Crystal & Symmetry & System & Method & Remark & Result & expt. \\
\hline
orthorhombic germanium monoselenide & - & freestanding sheet, 1-layer & HSE06@PBE & - & theoretical minimum vertical band gap 1.595 eV & GeSe (Pnma): smallest direct gap 1.52 eV (nanostructure, 4 layers, diffuse reflectance) \\
tetragonal zinc dichloride & I$\bar{4}$2d, tetragonal & - & HSE06@PBE & - & theoretical minimum vertical band gap 5.563 eV & - \\
orthorhombic CoPd & Pmmn, orthorhombic & (100) surface plane, slab thickness = 5.3 Å & PBEsol & - & work function 4.66 eV & - \\
cubic Ba$_2$ZrSnO$_6$ & Fm$\bar{3}$m, cubic & - & PBEsol & - & theoretical E$_g$ 4.33 eV & BaZr0.5Sn0.5O3 (alloy, Pm-3m): band gap 4.2 eV (UV-vis diffuse reflectance at room temperature) \\
orthorhombic ordered W$_{0.75}$Mo$_{0.25}$Si$_2$ & Cmmm, orthorhombic & (010) surface plane, slab thickness = 11.8 Å & LDA & - & work function 4.65 eV & - \\
orthorhombic Ga$_3$As$_2$Sb & Imm2, orthorhombic & (100) surface plane, slab thickness = 6.2 Å & PBEsol & - & surface energy σ 0.66 J/m² & - \\
InAlAsSb & R3m & (11-20) surface, 3.9 Å film & LDA & - & surface energy σ 0.40 J/m² & - \\
ThOSe & P4/nmm & (100) surface, 10.0 Å film & LDA & doubtful: it includes the strain energy of another functional's geometry & surface energy σ 1.31 J/m² & - \\
cubic B$_4$As$_3$N & P$\bar{4}$3m, cubic & - & PET-OMAD-S+D3(BJ) (machine-learned potential) & - & polycrystalline shear modulus in the Voigt-Reuss-Hill approximation 133.7 GPa; Young's modulus (Voigt–Reuss–Hill average) 321.5 GPa; alloy formation enthalpy from the F$\bar{4}$3m parent compounds BAs and BN 422.8 meV per atom; ν (Hill average) 0.202; Vickers hardness (empirical model) 20.20 GPa; v$_L$ (polycrystal) 8.288 km/s & - \\
rocksalt zirconium mononitride & Fm$\bar{3}$m, cubic & (110) surface plane, slab thickness = 11.4 Å & PBE & - & average nearest-neighbor distance 2.222 Å; film thickness measured between the outermost atomic centers 9.549 Å; shortest interatomic distance 2.167 Å & - \\
tetragonal MoGeSi & I4mm, tetragonal & neutral silicon monovacancy, 27 atoms per supercell, pure elements as reference & PBE & - & ΔE$_f$ 2.23 eV & - \\
cubic MnCoAlSi & F$\bar{4}$3m, cubic & (110) surface plane, slab thickness = 7.9 Å & PBEsol & doubtful & average nearest-neighbor distance 2.381 Å; film thickness measured between the outermost atomic centers 6.368 Å; shortest interatomic distance 2.350 Å & - \\
w-boron nitride & - & (10$\bar{1}$0) surface plane, slab thickness = 8.8 Å & PBEsol & - & surface energy σ 2.27 J/m² & - \\
trigonal ordered InSe$_{0.5}$S$_{0.5}$ & P3m1, trigonal & freestanding sheet, 4-layer slab & HSE06 & - & theoretical minimum vertical band gap 1.608 eV & - \\
alpha-titanium monoxide & - & (100) surface plane, slab thickness = 7.9 Å & SevenNet-0 (machine-learned potential) & - & surface energy σ 1.25 J/m² & - \\
orthorhombic Ti$_4$CN$_3$ & Pmmm, orthorhombic & neutral titanium monovacancy (site 1 of 3), 32-atom host supercell & LDA & - & density of states N(E) averaged over approximately E$_F$ ± 0.4 eV 0.302 states/eV per atom & - \\
orthorhombic ZrMoIr$_2$Si$_2$ & Pmc2$_1$, orthorhombic & (010) surface plane, slab thickness = 7.2 Å & PBEsol & - & theoretical E$_g$ 0.00 eV & - \\
tetragonal Al$_3$PAs$_2$ & I$\bar{4}$m2, tetragonal & gallium atom occupying an aluminum lattice site (next to 4 As), 1/15 substitution & BLYP & - & theoretical largest E$_g$ near the Fermi energy 1.685 eV; theoretical E$_{LUMO}$ − E$_{HOMO}$ 1.685 eV & - \\
trigonal bismuth telluride iodide & P3m1, trigonal & freestanding sheet, 1-layer & r²SCAN+D3(BJ) & - & theoretical E$_g$ 1.87 eV & bulk BiTeI (P3m1): optical gap 0.39 eV (295 K, absorption) \\
Si4SeS7 & - & sheet & PBE & - & average nearest-neighbor distance 2.159 Å; separation of the outermost nuclei along the surface normal 3.234 Å; cell parameter a 6.030 Å; b-axis length 8.096 Å; mean S–neighbor distance (2 nearest neighbors) 2.154 Å; mean Se–neighbor distance (2 nearest neighbors) 2.291 Å & - \\
monoclinic InGaAlN$_3$ & P2$_1$, monoclinic & - & PBEsol & - & average high-frequency dielectric constant 6.018; zero-frequency electronic refractive index (directional average) 2.453 & - \\
2H-MoTe2 & P63/mmc & - & rev-vdW-DF2 & - & atomic volume 25.4 Å3/atom & volume 24.96 Å³/atom (diffraction) \\
2H-gallium antimonide & - & germanium atom occupying a gallium lattice site, 5.56% Ge-doped & PBEsol & - & theoretical E$_{LUMO}$ − E$_{HOMO}$ 0.000 eV & - \\
monoclinic ordered Mg$_{0.25}$Zn$_{0.75}$O & Pm, monoclinic & neutral zinc monovacancy (site 2 of 3), 32-atom host supercell & PBEsol & doubtful: the moment doesn't fit the electron count, so bands are partly filled on this k-mesh & M$_{tot}$ per cell 1.88 μB; maximum atom-resolved spin moment 0.227 μB & - \\
Sn$_2$Pt$_2$Se$_7$S & - & freestanding sheet & PBEsol & doubtful: the reference from which the result counts may be unsound & conduction band minimum below the vacuum level 4.58 eV & - \\
monoclinic Sn$_3$GeHfSiN$_8$ & Pm, monoclinic & - & PBEsol & doubtful & orientationally averaged effective hole mass (harmonic average) 1.500 m0 & - \\
Ti3Co3Ge2Si & P3 & neutral Ge vacancy (next to 3 Co and 6 Ti), 27-atom cell & r²SCAN & - & density of states N(E) averaged over approximately E$_F$ ± 0.4 eV 0.612 states/eV per atom & - \\
trigonal ZrPCl & P3m1, trigonal & neutral zirconium self-interstitial, biaxially strained by +0.8% in the (0001) plane, cell of 27 atoms & LDA & - & theoretical largest E$_g$ near the Fermi energy 0.458 eV; theoretical E$_{LUMO}$ − E$_{HOMO}$ 0.000 eV & - \\
AlN & F-43m & (110) surface, 12.4 Å film & RPBE & - & theoretical E$_g$ 2.77 eV & bulk AlN (zinc blende, F-43m): band gap 5.34 eV (indirect) \\
rhombohedral Li$_4$Ag$_2$InBi & R3m, rhombohedral & (11$\bar{2}$0) surface plane, slab thickness = 11.6 Å & PBEsol & - & average nearest-neighbor distance 2.730 Å; film thickness measured between the outermost atomic centers 9.971 Å; shortest interatomic distance 2.662 Å & - \\
GeSiO4 & I41md & (110) surface, 4.3 Å film & PBEsol & - & surface energy σ 1.05 J/m² & - \\
triclinic Cd$_3$Br$_2$Cl$_4$ & P$\bar{1}$, triclinic & - & PBE+D3(BJ) & - & formation enthalpy -1.16 eV/atom & - \\